Calculated properties

compound, space group, case, theory, remark, result, measured
orthorhombic ZnGeN2, Pna21, -, PBE, -, calculated minimum vertical band gap 1.677 eV, band gap = 3.3 eV (orthorhombic)
monoclinic Zn₂MgO₃, Cc, "-4.5% strain along [001], no Poisson relaxation", optB88-vdW, -, average electron effective mass 0.26 m_e, -
triclinic Na₄SnO₄ (sodium orthostannate), P-1, -, HSE06@PBE, -, calculated minimum vertical band gap 3.675 eV, -
trigonal ZnMgSSe, P3m1, -, PET-OMAD-S (machine-learned potential), without LO-TO splitting, highest phonon wavenumber at q = 0 (without LO–TO splitting) 375 cm^-1, -
rhombohedral Nb₃Ru₂N₅, R-3m, at p = 9 GPa, PBE, -, V/N 10 Å^3/atom, -
CoPtSi2Ge2, R-3m, -, PBEsol, -, ΔEf -0.4 eV atom⁻¹, -
cubic TlCsBr₃, Pm-3m, -1.5% axial strain in the [110] direction, PBE+D4, -, N(E) within ~0.2 eV of EF 0.231 states/eV per atom; strain energy Es 0.488 meV atom⁻¹; σ_uniaxial (tensile > 0) -0.272 GPa, -
trigonal NiCo₂Si₆, P-3m1, "(0001)-plane biaxial strain: -3.6%, cell clamped out of plane", GFN1-xTB (tight binding), -, strain energy Es 41.42 meV atom⁻¹; mean in-plane stress σ∥ (positive = tensile) -14.55 GPa, -
ZrSn2SSe5, -, sheet, PBEsol, doubtful, ionization potential (IP) 5.9 eV, -
orthorhombic CdPbSeTe, Amm2, -, SevenNet-l3i5 (machine-learned potential), without LO-TO splitting, highest phonon wavenumber at q = 0 (without LO–TO splitting) 137 cm^-1, -
tetragonal HfCo₂Si₂, I4/mmm, +2.4% axial strain in the [001] direction, LDA, -, min. optical phonon freq. at Γ (imag. as negative) 143.8 cm^-1, -
BAs (boron arsenide), -, atomically thin sheet, PBE, -, ionization potential (IP) 4.9 eV, -
monoclinic Mn₃TlAuO₈, Cm, -, vdW-DF-cx, -, V/N 12 Å^3/atom, -
trigonal ZnCdTe₂, P3m1, -3% axial strain in the [11-20] direction, PBE, -, unit cell dimension a 4.517 Å; cell parameter along the c axis 7.496 Å; crystal density 5.548 g/cm3; average nearest-neighbor distance 2.718 Å; minimum first-shell coordination distance d_min of Te 2.677 Å; longest Te–neighbour distance in the first coordination sphere 2.851 Å, -
trigonal ZrSi₂CGe₂, P3m1, -, r2SCAN, -, N(E) within ~0.2 eV of EF 0.426 states/eV per atom, -
cubic GeSb (germanium antimonide), Fm-3m, "(001)-plane biaxial strain: +3%, cell clamped out of plane", r2SCAN, -, mean carrier speed at the Fermi energy 14.07 10⁵ m/s; strain energy Es 22.50 meV atom⁻¹; mean in-plane stress σ∥ (positive = tensile) 4.449 GPa, -
orthorhombic V₂InAgO₆, Cmcm, -, PBE+U, -, V/N 11 Å^3/atom, -
Bi₂Te₃ (bismuth telluride), -, "atomically thin sheet, ε_biax = +2% in plane", HSE06@PBE, -, electron affinity (EA) 4.6 eV, -
tetragonal NbTaNa₂O₆, P4/m, (001)-plane biaxial strain: +3%, HSE06@PBE, -, calculated band gap Eg 3.7 eV, -
hexagonal Zr₃O, P6₃22, -, LDA, -, ΔEf -1.7 eV atom⁻¹, -
CdI2-type tin diselenide, -, "-2.25% strain along [1-100], no Poisson relaxation", LDA, -, min. optical phonon freq. at Γ (imag. as negative) 129.7 cm^-1, -
fluorite-type CoSi2, Fm-3m, at 4 GPa, r2SCAN, -, N(E) within ~0.2 eV of EF 0.314 states/eV per atom; mean carrier speed at the Fermi energy 7.981 10⁵ m/s; melting temperature 1995 K, "CoSi2 (CaF2 type, Fm-3m) at ambient pressure: melting point = 1327 °C"
A-type Y2O3, P-3m1, -, HSE06, -, calculated minimum vertical band gap 5.836 eV, "Y2O3 (cubic, Ia-3): band gap = 5.6 eV"
K, Im-3m, -, PBEsol, -, V/N 71 Å^3/atom, volume = 75.62 Å³/atom (diffraction)
cubic SnSiO₄, F-43m, -, HSE06@PBE, -, calculated band gap Eg 4.9 eV, -
trigonal Cd₂OS, P3m1, "(0001)-plane biaxial strain: +3.6%, cell clamped out of plane", PBEsol, -, calculated band gap Eg 0.0 eV, -
InGaSeTe, R3m, -, RPBE+D3, -, calculated band gap Eg 0.4 eV, -
monoclinic Ni₂Pd₂GeSi₃, Pm, +1.5% axial strain in the [001] direction, PBE, -, longest Ge–neighbour distance in the first coordination sphere 2.678 Å; mean transverse normal strain -0.544 %, -
layered perovskite strontium orthotitanate, -, at p = 10 GPa, PBEsol, -, unit cell dimension a 3.795 Å; cell parameter along the c axis 12.27 Å; crystal density 5.396 g/cm3; average nearest-neighbor distance 2.055 Å; minimum first-shell coordination distance d_min of O 1.898 Å; longest O–neighbour distance in the first coordination sphere 1.966 Å, "Sr2TiO4 (I4/mmm) at ambient pressure: density = 4.7 g/cm³; Sr2TiO4 (K2NiF4 type, I4/mmm) at ambient pressure: a = 3.88, c = 12.6 Å (X-ray diffraction)"
hexagonal AlBNSb, P-6m2, -, PBE+D3(BJ), -, ΔEf 0.3 eV atom⁻¹, -
Sb2S, P4/nmm, on the lattice of Sb2Se, PBE+D3(BJ), -, N(E) within ~0.2 eV of EF 0.544 states/eV per atom, -
orthorhombic FeCo, Cmmm, +1% axial strain in the [001] direction, SCAN, -, net magnetization 2.3 μ_B/atom, unstrained FeCo (Pm-3m): saturation moment per atom = 2.42 μB (ordered alloy)